Calculations on monoclinic B6As5Sb [Cm] (biaxially strained by -2% in the (001) plane) with GLLB-SC yield a directional harmonic mean hole mass ⟨1/m_h*⟩⁻¹ of 0.237 m0.
With PBEsol, we obtain for hcp Ni a crystallographic density D_x of 9.378 g/cm³, a mean nearest-neighbour (NN) spacing of 2.443 Å, a lattice constant a of 2.443 Å, a c-axis length of 4.020 Å and an average distance from the Ni site to its 12 nearest neighbors of 2.450 Å. Experimentally, Ni (P63/mmc) has a = 2.5, c = 4.09 Å (hexagonal, condensed from nickel vapour). Experimentally, Ni (fcc, Fm-3m) has a density of 8.9 g/cm³ (298 K).
With RS-DDH, we obtain for monoclinic Hg2Cs2Br2I3Cl [Pm] (-1.6% uniaxial deformation along [001]) a theoretical E_g^dir of 4.039 eV.
Calculations on tetragonal intermetallic RuCu3Ga5 [I-4m2] (under 10 GPa) with CHGNet 0.3.0 (machine-learned potential) (remark: doubtful: it relaxed to a cell whose proportions differ from the given one's by over 8%) yield a volume of 14.9 Å3/atom.
With PBEsol, we obtain for hexagonal lanthanum antimonide (La5Sb3) [P6_3/mcm] a formation enthalpy of -1.02 eV/atom. When La5Sb3 (P63/mcm) is measured, the formation enthalpy is -853.7 kJ/mol (300 K, direct-reaction isoperibol calorimetry).
Calculations on TaIr3 [R-3m] with MACE-MPA-0 (machine-learned potential) yield a formation enthalpy of -0.64 eV/atom.
Calculations on alpha-B2O3 [P3121] (started as P3121) with PBEsol yield a lowest zone-center optical phonon frequency (negative if imaginary) of 112.2 1/cm, an average ε_∞ of 2.894, an orientationally averaged refractive index in the long-wavelength limit of 1.701 and an optical birefringence (extraordinary minus ordinary) of -0.018. In experiments on it, the refractive index is 1.648 (hexagonal, at 589 nm, only one index listed) and the size of the birefringence is 0.033 (hexagonal).
With SCAN0, we obtain for tetragonal cadmium zinc selenide (Cd4ZnSe5) [I-4] (ε_biax = -3.6% in the (001) plane, all other strains zero) a theoretical E_g^dir of 2.593 eV.
Calculations on cubic intermetallic LuIn3 [Pm-3m] with PBEsol yield a D(E) averaged from about 0.4 eV below to about 0.4 eV above E_F of 0.434 states/eV per atom, a Hill shear modulus of 30.18 GPa, an isotropic Young's modulus in the Voigt–Reuss–Hill (VRH) scheme of 78.04 GPa, an elastic constant C11 of 98.80 GPa, an elastic constant C12 of 44.92 GPa and an elastic constant C44 of 32.55 GPa.
With HSE06, we obtain for monoclinic iridium mercury sulfide (IrHgS4) [P2/m] a theoretical band gap of 0.00 eV.
Calculations on orthorhombic calcium vanadium nitride (Ca3VN3) [Cmcm] with PBEsol yield a volume of 15.5 Å3/atom. As measured, it has a volume of 16.02 Å³/atom (diffraction).
With vdW-DF3-opt2, we obtain for monoclinic intermetallic Au3Ni4In2 [C2/m] a volume of 14.9 Å3/atom.
With PBEsol, we obtain for K2SrPbGe2O7 [P3] a formation enthalpy of -1.82 eV/atom.
Calculations on hexagonal intermetallic InBi2 [P6/mmm] (+1.6% uniaxial deformation along [1-100]) with PBEsol (remark: doubtful) yield a strain energy E_s of 0.196 meV per atom.
Calculations on GeH2ClI [Pna21] (at 6 GPa) with r²SCAN0 yield a theoretical E_g^dir of 5.163 eV.
With LDA, we obtain for tetragonal GaIn2PAs2 [I-4m2] a lowest zone-center optical phonon frequency (negative if imaginary) of 58.13 1/cm.
Calculations on Tl2AuI3Br2 [P-1] with PBEsol (remark: doubtful: the gap is so narrow that the bands may be inverted) yield a directional harmonic mean hole mass ⟨1/m_h*⟩⁻¹ of 0.164 m0.
Calculations on rhombohedral TaS2H [R3m] with RPA@r²SCAN yield a formation enthalpy of -1.04 eV/atom.
Calculations on orthorhombic AlIn5P5Sb [Pmm2] (+2% uniaxial deformation along [100]) with GFN1-xTB (tight binding) yield a strain energy E_s of 2.106 meV per atom and a uniaxial stress (+ tensile, − compressive) of 1.272 GPa.
Calculations on PtNi7 [P-6m2] with HSE06 yield a D(E) averaged from about 0.2 eV below to about 0.2 eV above E_F of 0.254 states/eV per atom, a spin polarization near E_F of -15.02 % and a largest atomic spin magnetic moment of 1.012 μB.
Calculations on orthorhombic intermetallic Mn3Ni5 [Cmmm] (ε = +2% along [010], all other strain components zero) with PBEsol yield a theoretical band gap of 0.00 eV.
Calculations on HfPdPb [F-43m] with GLLB-SC (remark: doubtful: the gap is so narrow that the bands may be inverted) yield a directional harmonic mean hole mass ⟨1/m_h*⟩⁻¹ of 0.400 m0.
With r²SCAN, we obtain for orthorhombic intermetallic CuRhAl4 [Cmmm] a formation enthalpy of -0.48 eV/atom.
With PET-OMat-S+D3(BJ) (machine-learned potential), we obtain for triclinic PtS2Cl6 [P-1] (under 4 GPa) a volume of 21.1 Å3/atom.